DFT results

Compound; Symmetry; System; Method; Remark; Conduction band minimum below the vacuum level [eV]; measured
ordered Hf0.5Ti0.5O2; C2/m, no. 12; (100) slab, 15.0 Å thick layer; PBEsol; -; 4.11; -
alpha-stannous selenide; Pnma, no. 62; two-dimensional crystal, 1-layer; rev-vdW-DF2; -; 3.56; SnSe (orthorhombic (GeS-type, Pnma)): electron affinity = 4.03 eV ((100) face, photoemission plus optical absorption)
zincblende indium monophosphide; -; (110) slab, 8.4 Å thick layer; PBE0@PBE; -; 3.52; electron affinity = 4.4 eV ((110) face, derived from the photoelectric threshold)
rucklidgeite (PbBi2Te4); R-3m, no. 166; two-dimensional crystal, 2-layer stack; r²SCAN+rVV10; -; 4.39; -
2H-stannic sulfide; P-3m1, no. 164; two-dimensional crystal, 4-layer stack; HSE06@PBE; -; 5.01; SnS2 (P-3m1): electron affinity = 4.2 eV
C2 Si1 Ti1; P3m1, no. 156; (11-20) slab, 4.9 Å thick layer; LDA; -; 4.14; -
Cd2HgSeTe2; P3m1; (11-20) surface, 6.7 Å film; HSEsol; -; 3.83; -
monoclinic hafnium(IV) oxide; -; (010) slab, 5.2 Å thick layer; HSE06@PBE; -; 1.67; HfO2 (phase not stated): electron affinity = 2.5 eV
ordered Sn0.5Si0.5O2; Cmmm, no. 65; (010) slab, 9.7 Å thick layer; PBE+D3; -; 6.04; -
Cd2SSe; R-3m; (11-20) surface, 7.9 Å film; PBE; -; 4.93; -
ordered Al0.25Ga0.75N; -; two-dimensional crystal; r2SCAN; -; 2.53; -
Na3LiAgCl3Br2; Imm2; (100) surface, 7.9 Å film; PBEsol; -; 3.13; -
1T-PtSSe; -; two-dimensional crystal, 2-layer stack; PBE+D3(BJ); doubtful; 5.32; -
Bi2SeTe2; R3m; sheet, 2 layers; optB88-vdW; doubtful; 5.38; -
orthorhombic germanium(II) selenide; -; two-dimensional crystal, 3-layer stack; HSE06@PBE; -; 3.43; GeSe (Pnma): electron affinity = 4.27 eV (ionisation energy less the band gap)
ordered Mg0.5Cd0.5Se; P3m1, no. 156; (11-20) slab, 6.5 Å thick layer; HSE06@PBE; -; 3.59; -
galena (lead monosulfide); -; (001) slab, 15.0 Å thick layer; HSEsol; -; 3.51; PbS (Fm-3m): electron affinity = 4.6 eV (300 K)
As2 Hg1 O6; P-31m, no. 162; (11-20) slab, 9.9 Å thick layer; PBEsol; -; 5.23; -
Li4NH (lithium nitride hydride); I4_1/a, no. 88; (110) slab, 5.1 Å thick layer; PBEsol; -; 1.72; -
Li2GeO3 (lithium metagermanate); Cmc2_1, no. 36; (100) slab, 14.5 Å thick layer; PBE; -; 2.61; -
Sc2TiSiO7; Cm; (010) surface, 13.0 Å film; PW91; -; 2.25; -
ordered Ge0.5Si0.5O2; Cmmm, no. 65; (010) slab, 6.1 Å thick layer; PBEsol; -; 5.50; -
ordered Cd0.5Zn0.5S; R3m, no. 160; (11-20) slab, 3.9 Å thick layer; PBEsol; -; 3.66; -
β-trisilicon tetranitride; P6_3/m, no. 176; (0001) slab, 4.4 Å thick layer; PBE; -; 4.66; Si3N4 (amorphous): electron affinity = 2.1 eV